Benchmark for C30H38S12 (P-1)

Volume: calculated: r2SCAN+rVV10 10.49 Å³/atom | lab: 11.32 Å³/atom (294 K, diffraction)